tetragonal copper(I) chloride (CuCl) in I4₁/amd, +2.4% strain along [100], no Poisson relaxation
functional: DFT (PBEsol)
theoretical energy gap: 1.48 eV
measured: unstrained CuCl (F-43m): band gap 3.4 eV

YLuSi2O7 in C2, +2% uniaxial strain along [001]
functional: DFT (PBEsol)
lattice parameter along the a axis: 6.748 Å
unit cell dimension b: 8.780 Å
c: 4.821 Å
density: 5.136 g/cm3
mean nearest-neighbour distance: 1.742 Å
distance from silicon to the closest atom in its first coordination shell: 1.637 Å

orthorhombic platinum monogermanide, under biaxial strain of -0.5% in the (001) plane
functional: SevenNet-0 (machine-learned potential)
strain-induced change in total energy: 0.303 meV atom⁻¹
average in-plane stress (σxx + σyy)/2 (tensile > 0): -0.540 GPa

tetragonal SnSi₅ in I4̄m2
functional: DFT (PBEsol)
lowest zone-center optical phonon frequency (negative if imaginary): 80.26 cm^-1

Sr2ZrGeO6 in Amm2
functional: MACE-MPA-0 (machine-learned potential)
remark: doubtful: the cell is unstable against strain in DFT
K0: 102 GPa

orthorhombic Fe₂PtNi₉ in Cmmm
functional: DFT-LDA
average DOS within approximately ±0.4 eV of the Fermi level: 1.181 states/eV per atom
spin polarisation in the vicinity of the Fermi level: -41.77 %
highest spin magnetic moment among all atomic sites: 2.735 μB

rhombohedral CdZnTe₂ in R3m
functional: PBE+rVV10L
effective mass of electrons: 0.06 m₀

germanium disulfide (GeS₂), atomically thin sheet
functional: HSE06 hybrid DFT
theoretical direct band gap: 2.772 eV

tetragonal Nb₂CN in P4/mmm
functional: optB86b-vdW
average DOS within approximately ±0.4 eV of the Fermi level: 0.436 states/eV per atom

SnGe in C2/m
functional: optB86b-vdW
N(EF): 0.503 states/eV per atom

hexagonal LaPt₃Ga₂ in P6/mmm, +3% biaxial strain in (0001), no Poisson relaxation
functional: WC
average DOS within approximately ±0.2 eV of the Fermi level: 0.391 states/eV per atom
strain-induced change in total energy: 32.39 meV atom⁻¹
average in-plane stress (σxx + σyy)/2 (tensile > 0): 8.938 GPa

rock-salt zinc oxide, applied [110]–[001] shear of +1.5%
functional: DFT (PBEsol)
theoretical energy gap: 0.64 eV
measured: unstrained ZnO (P63mc): band gap 3.4 eV

orthorhombic WAg in Cmmm, at a pressure of 7.5 GPa
functional: DFT (PBEsol)
volume per atom: 15.5 Å³ per atom

GaB2N3 in Cmcm
functional: HSE06 hybrid DFT
theoretical direct band gap: 3.996 eV

cubic K₂AuInCl₆ in Fm3̄m
functional: DFT (PBEsol)
volume per atom: 27.2 Å³ per atom

wurtzite gallium nitride, under biaxial strain of +1.5% in the (0001) plane
functional: r2SCAN+D3(BJ)-ATM
direction-averaged hole mass mh (harmonic mean): 0.400 m₀
strain-induced change in total energy: 7.000 meV atom⁻¹
average in-plane stress (σxx + σyy)/2 (tensile > 0): 6.455 GPa
measured: unstrained GaN (P63mc): hole mass 0.6 m_e (density-of-states)

Ba2TiSnO6 in Pmm2, +1.6% uniaxial strain along [001]
functional: TASK
remark: doubtful
effective mass of electrons: 0.71 m₀

rhombohedral AlInO₃ in R3c, ε_[112̄0] = -3%, uniaxial
functional: DFT-LDA
strain-induced change in total energy: 8.759 meV atom⁻¹
uniaxial stress (+ tensile, − compressive): -9.319 GPa

trigonal HfMoN₂ in P3̄m1, P3̄m1-ordered, unlike-pair fraction 8%
functional: PET-OMat-S (machine-learned potential)
E_form: -0.89 eV per atom

Rb2CsScF6 in I4/m, +1.2% biaxial strain in the (110) plane
functional: DFT-LDA
volume per atom: 18.8 Å³ per atom

tetragonal calcium zirconate (CaZrO₃) in P4mm, at the lattice parameters of PbZrO₃
functional: HSE06@PBE
theoretical direct band gap: 5.536 eV

MoSeTe, sheet
functional: DFT-LDA
electron affinity: 4.04 eV

tetragonal Sc₂BAlN₄ in P4/mmm
functional: PET-OMAD-S (machine-learned potential)
volume per atom: 9.6 Å³ per atom

trigonal VTa₂NbN₄ in P3m1, at a pressure of 6 GPa
functional: r2SCAN+rVV10
average DOS within approximately ±0.2 eV of the Fermi level: 0.296 states/eV per atom